MACE-MPA-0 (a learned potential that was trained on PBE), at its own relaxed structure and not DFT's gives WCl6 (space group R-3) a volume per atom of 31.2 Å³ per atom. Measurements on WCl6 (R-3) find a volume of 25.50 Å³/atom (diffraction).
DFT-PBE predicts that AgIO<sub>3</sub> (space group #29) has an a-axis length of 15.142 Å, a lattice parameter b of 7.673 Å and a unit cell dimension c of 5.793 Å. Experiment gives AgIO3 (Pca21) a = 15.17, b = 7.265, c = 5.786 Å (diffraction, on the paper's own axes).
rev-vdW-DF2 predicts that hexagonal NbB<sub>2</sub> has a volume per atom of 9.2 Å³ per atom.
optB86b-vdW gives MgIn<sub>2</sub>S<sub>4</sub> (space group #74) (remark: in the model cell's axes, which needn't be the real crystal's) a single-crystal elastic constant C11 of 119 GPa, a single-crystal elastic constant C12 of 35.8 GPa, a single-crystal elastic constant C13 of 61.0 GPa, a single-crystal elastic constant C33 of 87.9 GPa, a single-crystal elastic constant C44 of 37.9 GPa and a single-crystal elastic constant C66 of 13.5 GPa.
PET-OMat (a learned potential that was trained on PBE), at its own relaxed structure and not DFT's gives alpha-Cd<sub>3</sub>As<sub>2</sub> (space group #142) a ΔH<sub>f</sub> of -0.08 eV atom⁻¹. In the lab, it shows a formation enthalpy of -41.8 kJ/mol (298.15 K).
MACE-MPA-0 (a learned potential that was trained on PBE), at its own relaxed structure and not DFT's gives Ni2NbAl (space group Fm-3m) a ΔH<sub>f</sub> of -0.42 eV atom⁻¹.
r2SCAN+D4 gives SiI<sub>4</sub> (space group #205) a volume per atom of 43.4 Å³ per atom. Measurements on it find a volume of 42.98 Å³/atom (diffraction).
DFT-PBE predicts that cubic AlAs (remark: without LO-TO splitting) has a top zone-centre optical mode of 346 cm⁻¹. In experiments on AlAs (F-43m), the highest zone-centre phonon is 363 cm⁻¹ (zinc blende, Raman).